formula	symmetry	case	method	remark	ω_max(Γ) [cm⁻¹]	expt.
cubic SnTiBa2O6	Fm-3m, no. 225	-	MACE-MPA-0 (machine-learned potential)	without LO-TO splitting	710	-
tetragonal GaAu2Y3	P4/mmm, no. 123	+1.5% uniaxial strain along [100]	PBEsol	without LO-TO splitting	168	-
hexagonal In3Co2Hf3	P-62m, no. 189	-	PBEsol	without LO-TO splitting	210	-
CaRhNiSn2	I-4m2	-	SevenNet-l3i5 (machine-learned potential)	without LO-TO splitting	209	-
orthorhombic AgAu5	Cmmm, no. 65	-	PET-OMAD-S (machine-learned potential)	without LO-TO splitting	150	-
monoclinic Li3H3N2	Pm, no. 6	-	r2SCAN	without LO-TO splitting	3465	-
hexagonal Zr2S	P6_3/mmc, no. 194	+1.5% uniaxial strain along [0001], other dimensions held	LDA	without LO-TO splitting	322	-
orthorhombic Al3Ru3W2	Amm2, no. 38	-	PBEsol	without LO-TO splitting	402	-
tetragonal ordered Mg0.5Cd0.5GeAs2	I-4, no. 82	-	PBEsol	without LO-TO splitting	290	-
PdIn2	Fm-3m	-	BEEF-vdW	without LO-TO splitting	131	-
monoclinic Cu2MgSiSeTe3	Cm, no. 8	-	MACE-MPA-0 (machine-learned potential)	without LO-TO splitting	340	-
half-Heusler IrTaGe	-	-	rev-vdW-DF2	without LO-TO splitting	204	-
trigonal ordered Cs0.5K0.5Se0.5S0.5	P3m1, no. 156	-	PBEsol	without LO-TO splitting	365	-
InGa6Sb7	I-4m2	-	r2SCAN	without LO-TO splitting	226	-
rhombohedral CsBrCl2	R-3m, no. 166	-	HSE06	without LO-TO splitting	280	-
orthorhombic V5Si	Cmmm, no. 65	-	r2SCAN	without LO-TO splitting	396	-
triclinic AgCuSe4O10	P-1, no. 2	-	r²SCAN+D3(BJ)	without LO-TO splitting	843	-
MnCo2Al	Fm-3m	+2.4% biaxial strain in the (111) plane	r2SCAN	without LO-TO splitting	359	-
trigonal Pt2WS2Se4	P3m1, no. 156	-	r²SCAN+rVV10	without LO-TO splitting	330	-
2H-CuYO2	-	-	r2SCAN	without LO-TO splitting	737	-
TaW2Mo	Immm	at 4 GPa	EAM (force field)	without LO-TO splitting	245	-
tetragonal ZnBaGe3	I4mm, no. 107	-	HSE06	without LO-TO splitting	201	-
cubic AgRh	Pm-3m, no. 221	-	HSE12	without LO-TO splitting	191	-
rhombohedral PbIn2SrCl6	R3, no. 146	-	r2SCAN	without LO-TO splitting	237	-
rhombohedral CuLaSe2	R-3m, no. 166	-	PET-MAD-S 1.6 (machine-learned potential)	without LO-TO splitting	317	-
cubic HgTe	F-43m, no. 216	-4.5% biaxial strain in the (001) plane	PBEsol	without LO-TO splitting	126	HgTe (zinc blende, F-43m): highest zone-centre phonon = 116 cm⁻¹ (film, 1.5 K, resonant Raman scattering)
monoclinic Hg2PbMgS4	Cm, no. 8	-	PBEsol	without LO-TO splitting	362	-
BaSr3SbBr5	Imm2	-2.4% biaxial strain in the (010) plane	r2SCAN	without LO-TO splitting	166	-
cubic GaFe2Ge	Fm-3m, no. 225	-	PET-OMat-S (machine-learned potential)	without LO-TO splitting	233	-
orthorhombic W2TaZrSi2	Fmm2, no. 42	-	r2SCAN	without LO-TO splitting	464	-
trigonal ordered HfS0.6SeTe0.4	P3m1, no. 156	+4.5% biaxial strain in the (0001) plane	r²SCAN+D3(BJ)	without LO-TO splitting	285	-
rhombohedral Ga5N2AsSb2	R3m, no. 160	-	PET-OMat-S (machine-learned potential)	without LO-TO splitting	572	-